MACE-MPA-0 (machine-learned potential) run on Al2Ga2N3P (space group Cm) (remark: without LO-TO splitting) finished: highest optical phonon frequency at Γ = 616 cm-1
GFN1-xTB (tight binding) run on zinc blende InP (space group F-43m), (001) in-plane biaxial strain of +1.2% (remark: without LO-TO splitting) finished: highest optical phonon frequency at Γ = 328 cm-1; vs observed: unstrained InP (zinc blende, F-43m): highest zone-centre phonon = 302 cm⁻¹ (confocal micro-Raman)
MACE-MPA-0 (machine-learned potential) run on beta-NiAl (remark: without LO-TO splitting) finished: highest optical phonon frequency at Γ = 275 cm-1
LAK run on w-BN (remark: without LO-TO splitting) finished: highest optical phonon frequency at Γ = 1148 cm-1; vs observed: BN (hexagonal, AA' stacking, P63/mmc): highest zone-centre phonon = 1366 cm⁻¹ (Raman spectroscopy)
MACE-MPA-0 (machine-learned potential) run on cuprite (Cu2O), (110) in-plane biaxial strain of +1.2% (remark: without LO-TO splitting) finished: highest optical phonon frequency at Γ = 595 cm-1; vs observed: unstrained Cu2O (Pn-3m): highest zone-centre phonon = 79 meV (Γ4- (Γ15-) mode)
MACE-MPA-0 (machine-learned potential) run on InLiMoO4 (indium lithium molybdenum oxide) (space group Cm) (remark: without LO-TO splitting) finished: highest optical phonon frequency at Γ = 886 cm-1
LDA run on PbSi2C3 (space group I-4m2) (remark: without LO-TO splitting) finished: highest optical phonon frequency at Γ = 776 cm-1
GGA-PBEsol run on SnSi2Ge3 (space group I-4m2) (remark: without LO-TO splitting) finished: highest optical phonon frequency at Γ = 383 cm-1
SevenNet-l3i5 (machine-learned potential) run on TaSbS5 (space group I4mm) (remark: without LO-TO splitting) finished: highest optical phonon frequency at Γ = 499 cm-1
MACE-MPA-0 (machine-learned potential) run on La2ScCr intermetallic (space group Pmm2) (remark: without LO-TO splitting) finished: highest optical phonon frequency at Γ = 133 cm-1
GGA-PBEsol run on SiO2 (space group Pna2_1), +0.8% uniaxial strain parallel to [001] (remark: without LO-TO splitting) finished: highest optical phonon frequency at Γ = 1178 cm-1; vs observed: unstrained SiO2 (P42/mnm): highest zone-centre phonon = 966.2 cm⁻¹ (Raman)
GGA-PBE run on PtCuAl (space group F-43m) (remark: without LO-TO splitting) finished: highest optical phonon frequency at Γ = 259 cm-1
GGA-PBEsol run on Hf2N2S (space group P6_3/mmc), (0001) in-plane biaxial strain of -3% (remark: without LO-TO splitting) finished: highest optical phonon frequency at Γ = 686 cm-1
LDA run on NiSi2 (nickel silicide) (space group Fm-3m), -0.8% uniaxial strain parallel to [001] (remark: without LO-TO splitting) finished: highest optical phonon frequency at Γ = 343 cm-1
r2SCAN+D3(BJ) run on ZrS3 (space group P21/m), +1% biaxial strain in the (001) plane (remark: without LO-TO splitting) finished: highest optical phonon frequency at Γ = 542 cm-1; vs observed: unstrained ZrS3 (P21/m): highest zone-centre phonon = 530 cm⁻¹ (298 K, Ag mode, Raman)
PBE+D3 run on trigonal Te, +2% strain along the [11-20] axis, no transverse cell relaxation (remark: without LO-TO splitting) finished: highest optical phonon frequency at Γ = 128 cm-1; vs observed: unstrained Te (crystalline tellurium (helical chains), P3121): highest zone-centre phonon = 144 cm⁻¹ (Raman spectroscopy)
MACE-MPA-0 (machine-learned potential) run on NbTaAgLiO6 (space group R3) (remark: without LO-TO splitting) finished: highest optical phonon frequency at Γ = 865 cm-1
PET-OMAD-S (machine-learned potential) run on HfWSiPd (space group Pmmm), at the lattice parameters of HfWSiGe (remark: without LO-TO splitting) finished: highest optical phonon frequency at Γ = 316 cm-1
PET-OMat-S (machine-learned potential) run on HfCs4GeCl12 (space group R-3m) (remark: without LO-TO splitting) finished: highest optical phonon frequency at Γ = 315 cm-1
PBE+D3(BJ) run on 1T-TaSe2 (space group P-3m1), biaxially strained by -4.5% in the (0001) plane, cell otherwise fixed (remark: without LO-TO splitting) finished: highest optical phonon frequency at Γ = 285 cm-1
PET-OMat-S (machine-learned potential) run on ZnMg5SSe5 (space group Pm) (remark: without LO-TO splitting) finished: highest optical phonon frequency at Γ = 336 cm-1
MACE-MPA-0 (machine-learned potential) run on AlNb6SiC4 (space group P-6m2) (remark: without LO-TO splitting) finished: highest optical phonon frequency at Γ = 560 cm-1
LDA run on rhombohedral Bi2Se3 (space group R-3m) (remark: without LO-TO splitting) finished: highest optical phonon frequency at Γ = 180 cm-1; vs observed: highest zone-centre phonon = 172.5 cm⁻¹ (Raman)
GGA-PBEsol run on Sc2AlN3 (scandium aluminum nitride) (space group I-4m2) (remark: without LO-TO splitting) finished: highest optical phonon frequency at Γ = 696 cm-1